Calculated properties

Formula	Space group	System	Functional	Remark	Result	observed
ordered Sn0.5Si0.5C4	Cm	-	GFN1-xTB (tight binding)	-	electronic density of states near the Fermi level (within about 0.2 eV) 0.119 states/eV per atom; Hill-averaged shear modulus GH 193.0 GPa; VRH-averaged elastic modulus E 483.0 GPa	-
ordered AlAs0.5Sb0.5	P-4m2	-	PET-OMAD-S+D3(BJ) (machine-learned potential)	-	bulk elastic modulus 62 GPa	-
wurtzite MgS	-	-	r2SCAN	without LO-TO splitting	highest phonon wavenumber at q = 0 (without LO–TO splitting) 340 cm^-1	MgS (Fm-3m): highest zone-centre phonon 240 cm⁻¹ (infrared spectroscopy)
SbSn	Pmna	-1% equibiaxial strain in (001)	PBEsol	-	length of lattice vector a 5.941 angstrom; b lattice parameter 11.64 angstrom; unit-cell edge length c 3.168 angstrom; density ρ 7.290 g/cm³; avg. NN distance rNN 3.031 angstrom; minimum first-shell distance around Sn 3.010 angstrom	unstrained SbSn (B1, Fm-3m): density 6.94 g/cm³
GeSi2N4	Pm	+1.2% biaxial strain in the (100) plane	GFN1-xTB (tight binding)	-	V/N 12.0 Å³/atom	-
Ag2Co7Sn3	P3m1	-	PBEsol	-	total magnetic moment per atom 0.68 μB per atom	-
GeN2Zn	R-3m	+1% equibiaxial strain in (10-10)	PET-OMAD-S (machine-learned potential)	-	lowest zone-center optical phonon frequency (negative if imaginary) 71.17 cm^-1	-
C2N3Nb2W3	P-6m2	-	r2SCAN	-	electronic density of states near the Fermi level (within about 0.2 eV) 0.233 states/eV per atom	-
Ge3Ni6Si3Zr	P-6m2	-	r2SCAN	-	electronic density of states near the Fermi level (within about 0.4 eV) 0.566 states/eV per atom	-
LaAg	Pm-3m	-	PET-OMAD-S (machine-learned potential)	without LO-TO splitting	highest phonon wavenumber at q = 0 (without LO–TO splitting) 99 cm^-1	-
ordered AgCl0.5Br0.5	R-3m	+3% equibiaxial strain in (0001)	revPBE+D3(BJ)	-	energy relative to the unstrained structure 2.786 meV per atom; average in-plane normal stress (+ tensile, − compressive) 0.680 GPa	-
CoPd	R-3m	-	PBEsol	-	total magnetic moment per atom 1.08 μB per atom	CoPd (Fm-3m): saturation moment per atom 1.16 μB (extrapolated to 0 K and infinite field, magnetic induction)
CuGaSe2	Pmn21	-	r2SCAN	-	electronic density of states near the Fermi level (within about 0.2 eV) 0.021 states/eV per atom	-
O6Pb2SnTi	R3m	-	LDA	-	theoretical minimum direct band gap 2.531 eV	-
B2 RuV	Pm-3m	-	PBEsol	-	V/N 13.1 Å³/atom	volume 13.50 Å³/atom (diffraction)
YZn	Fm-3m	-	PBEsol	-	density ρ 5.176 g/cm³; avg. NN distance rNN 2.914 angstrom; length of lattice vector a 5.828 angstrom; minimum pair distance r_min around Zn sites 2.914 angstrom	-
BiO6Sr2Ta	P4/mmm	-	PW91	-	electronic density of states near the Fermi level (within about 0.2 eV) 0.087 states/eV per atom	-
Cd2MgPb	P63/mmc	-	MACE-MPA-0 (machine-learned potential)	doubtful: it relaxed to a cell whose proportions differ from the given one's by over 8%	lowest zone-center optical phonon frequency (negative if imaginary) -73.45 cm^-1	-
Cd3Pd	Pm-3m	-	r2SCAN	doubtful: it includes the strain energy of another functional's geometry	heat of formation -0.22 eV atom⁻¹	-
ordered Cd0.5Zn0.5Te	P3m1	-3% [11-20] uniaxial strain	HSE06@PBE	-	theoretical bandgap 1.25 eV	-
O5Ta2	Pmm2	+1.5% [010] uniaxial strain	PET-MAD-S 1.6 (machine-learned potential)	-	V/N 12.5 Å³/atom	unstrained O5Ta2 (Pmmm): volume 12.73 Å³/atom (diffraction)
Ag3Bi2Cu3	Pmm2	+3% (001) biaxial strain, out-of-plane dimension fixed	PBE	-	avg. NN distance rNN 2.763 angstrom; minimum first-shell distance around Ag 2.755 angstrom; maximum first-shell bond length around silver 3.322 angstrom	-
Cd2HgS2Se	Imm2	-	PBEsol	-	Debye temperature from elastic wave velocities 186.0 K	-
CuPt-ordered In0.5Al0.5P	R3m	-	PBEsol	-	V/N 22.8 Å³/atom	-